Calculated properties

compound & symmetry & system & theory & remark & result & experiment \\
\hline
tetragonal hafnium(IV) oxide & - & biaxially strained by +2.25% in the (001) plane, cell otherwise fixed & LDA & without LO-TO splitting & highest zone-center phonon 658 cm⁻¹ & unstrained HfO2 (P21/c): highest zone-centre phonon = 773 cm⁻¹ (Raman scattering) \\
CdHg2Zn5Te8 & Pm & - & PET-OMat-S (machine-learned potential) & - & formation energy -0.38 eV per atom & - \\
NaCdSb & Pnma & - & SevenNet-0 (machine-learned potential) & - & volume 28.1 Å³ per atom & - \\
TaNiAl2 & I-4m2 & uniaxial strain ε = +1% along [110] & PBE & - & volume 14.9 Å³ per atom & - \\
YSc6GaN8 & C2/m & - & PET-OMat-S (machine-learned potential) & - & formation energy -1.66 eV per atom & - \\
SiGe & Cm & uniaxial strain ε = -1.5% along [100] & PET-OMat-S (machine-learned potential) & - & energy relative to the unstrained cell 2.038 meV/atom; uniaxial stress, positive in tension -1.977 GPa & - \\
CdI2-type zirconium(IV) selenide & - & - & LDA & - & computed smallest direct gap 0.971 eV & smallest direct gap = 1.61 eV \\
HfRuN2 & P4/mmm & - & PET-OMat-S (machine-learned potential) & - & elastic constant C44 86.90 GPa; Poisson's ratio (Hill average) 0.298; longitudinal speed of sound in a polycrystal 6.009 km/s; transverse speed of sound in a polycrystal 3.223 km/s; elastic Debye temperature 484.5 K & - \\
GeSi7 & P-43m & +2% axial strain along [111] at fixed cross-section & GFN1-xTB (tight binding) & - & energy relative to the unstrained cell 4.198 meV/atom; uniaxial stress, positive in tension 2.937 GPa & - \\
Mo2SeS3 & - & sheet, -1.6% uniaxial strain along a shortest lattice vector & HSE06@PBE & - & electron affinity 3.53 eV & - \\
MgCd2CoO4 & P3m1 & - & r²SCAN & not the ground state & magnetic moment 0.38 μB per atom & - \\
hafnium germanate (HfGeO4) & R-3m & - & PBEsol & - & electron effective mass 0.37 electron masses & - \\